| crystal | space group | case | method | remark | average volume per atom [Å³/atom] | observed |
|---|---|---|---|---|---|---|
| B6N5P | R32, #155 | - | GFN1-xTB (tight binding) | - | 9.7 | - |
| CoPdSe2 | R-3m, #166 | - | PBE | - | 18.6 | - |
| GeHg4S6 | Cc, #9 | ε_biax = -1.5% in the (001) plane | PET-OMAD-S+D3(BJ) (machine-learned potential) | - | 21.9 | - |
| Ga2InO6Sc | R3, #146 | ε_biax = -2% in the (0001) plane | PET-OMat-S (machine-learned potential) | - | 11.1 | - |
| GaIn5P6 | P3m1, #156 | ε_[0001] = +1.5%, uniaxial | GFN1-xTB (tight binding) | - | 25.9 | - |
| Ba2CuSe6W | I4/m, #87 | - | PET-OMat-S (machine-learned potential) | - | 26.6 | - |
| Ag4FeO3 | Cc, #9 | - | PBE+U | - | 15.2 | - |
| AsGaInSb | R3m, #160 | - | PBEsol | - | 28.6 | - |
| L21 FeRu2Si | - | - | SevenNet-l3i5 (machine-learned potential) | - | 12.9 | - |
| AgLa | Pm-3m, #221 | - | PBEsol | - | 26.4 | volume = 26.58 Å³/atom (diffraction) |
| Li2NbO6Ta | C2/c, #15 | - | LDA | - | 11.4 | - |
| Cu3PSb | P-6m2, #187 | under 10 GPa pressure | revPBE+D3(BJ) | - | 16.4 | - |
| ordered PbSe0.5Te0.5 | Pmc2_1, #26 | - | GFN1-xTB (tight binding) | - | 29.2 | - |
| KBSe2 | Cm | at 5 GPa | PET-OMat-S (machine-learned potential) | - | 22.2 | - |
| PIrO3 | P4mm | at 5 GPa | PBEsol | - | 11.6 | - |
| Ge2Ni2Sr | I4/mmm, #139 | under 9 GPa pressure | PBE | - | 16.5 | - |
| Li2InSb | P4/mmm | - | SCAN | doubtful: the k-mesh, or the interpolation on it, may be too coarse | 19.9 | - |
| GeSb2SnTe5 | Cm, #8 | ε_biax = +1% in the (010) plane | LDA | - | 31.5 | - |
| 10H-silicon carbide | P3m1, #156 | - | PET-OMAD-S (machine-learned potential) | - | 10.3 | volume = 10.34 Å³/atom (diffraction) |
| GeO6Si2 | C222, #21 | under 4 GPa pressure | PBE | - | 14.6 | - |
| HfMoN2 | P-3m1 | - | PBE | - | 11.0 | - |
| zinc-blende InP | F-43m | +2% biaxial strain in the (001) plane | PBE+D3(BJ) | - | 25.9 | unstrained InP (F-43m): volume = 25.27 Å³/atom (diffraction) |
| rutile tin dioxide | - | ε_biax = -2% in the (110) plane | PBEsol | - | 11.7 | unstrained SnO2 (P42/mnm): volume = 11.97 Å³/atom (diffraction) |
| SrScCu10 | P6/mmm | -1.5% uniaxial strain along [0001] | PET-OMat-S (machine-learned potential) | - | 14.9 | - |
| GeSi3 | R3m | -3% biaxial strain in the (0001) plane | GFN1-xTB (tight binding) | - | 21.6 | - |
| ordered In0.5Ga0.5P | P3m1, #156 | - | PET-OMAD-S (machine-learned potential) | - | 22.8 | - |
| HfO8TiW2 | Cmmm, #65 | ε_[001] = +1%, uniaxial | SevenNet-l3i5 (machine-learned potential) | doubtful: it relaxed to a cell whose proportions differ from the given one's by over 8% | 12.0 | - |
| Na2O11Ta4 | R-3c, #167 | - | r2SCAN | - | 12.1 | volume = 11.99 Å³/atom (diffraction) |
| Sn2V | Fddd, #70 | ε_[010] = +0.8%, uniaxial | PET-OMAD-S (machine-learned potential) | - | 19.7 | unstrained Sn2V (Fddd): volume = 20.24 Å³/atom (diffraction) |
| rock-salt titanium nitride | Fm-3m, #225 | - | LDA | - | 9.1 | volume = 9.51 Å³/atom (diffraction) |
| iron | Fm-3m, #225 | - | PBE | doubtful | 10.4 | Fe (Im-3m): volume = 11.78 Å³/atom (298 K, diffraction) |
| SeSnTe | P-6m2, #187 | - | rev-vdW-DF2 | - | 28.2 | - |